At the PBEsol level, ZrHfCN (Pm, no. 6) ((2+2) SL) shows a mass density of 10.18 g cm⁻³, a ⟨d_NN⟩ of 2.263 angstrom, a unit-cell edge length a of 5.628 angstrom, a unit-cell edge length b of 3.246 angstrom, a lattice parameter c of 10.73 angstrom and a β (conventional cell) of 100.1 °.
According to TPSS, NbTaZr2N4 (P21/m, no. 11) ((2+2) SL) has a N(E) within ~0.4 eV of E_F of 0.346 states/eV per atom.
According to PBEsol, hcp cobalt (P63/mmc, no. 194) has a volume of 10 Å^3/atom. In the lab, Co (P63/mmc) shows a volume of 11.08 Å³/atom (diffraction).
According to MACE-MPA-0 (machine-learned potential), CdMgSi2As2P2 (C2, no. 5) ((1+1) SL) has a K_0 of 74 GPa.